Experimentally, Sn (Fd-3m) has a volume of 34.19 Å³/atom (diffraction). PBE predicts that α-Sn [Fd-3m] has a volume per atom of 37 A^3/atom.
r2SCAN predicts that tetragonal yttrium nickel borocarbide [I4/mmm] has a volume per atom of 11 A^3/atom.
PET-MAD-S 1.6 (machine-learned potential) gives tetragonal Ru2Mo [I4/mmm] a volume per atom of 14 A^3/atom.
As measured, AuMg (Pm-3m) has a volume of 17.31 Å³/atom (diffraction). PET-OMat-S (machine-learned potential) gives B2 AuMg [Pm-3m] a volume per atom of 18 A^3/atom.
PBEsol predicts that gamma-titanium monoaluminide has a volume per atom of 16 A^3/atom.
As measured, Ti (P63/mmc) has a volume of 17.64 Å³/atom (diffraction). PBE predicts that face-centered cubic titanium has a volume per atom of 17 A^3/atom.
r2SCAN predicts that ThCr2Si2-type Ru2BaAs2 has a volume per atom of 22 A^3/atom.
PET-OMat-S (machine-learned potential) gives cubic LiBa [Pm-3m] a volume per atom of 43 A^3/atom.
Measurements on BP (F-43m) at ambient pressure find a volume of 11.77 Å³/atom (diffraction). PBE gives zinc-blende boron monophosphide (at 5 GPa) a volume per atom of 11 A^3/atom.
LDA predicts that InAlSb2 [P-4m2] (-0.75% biaxial strain in the (001) plane) has a volume per atom of 31 A^3/atom.
As measured, Sn2Pt (Fm-3m) has a volume of 22.19 Å³/atom (diffraction). PBE predicts that fluorite-type Sn2Pt has a volume per atom of 23 A^3/atom.
When unstrained Mg2Si (Fm-3m) is measured, the volume is 21.22 Å³/atom (diffraction). LAK gives cubic dimagnesium silicide [Fm-3m] (+1.5% uniaxial strain along [001]) a volume per atom of 21 A^3/atom.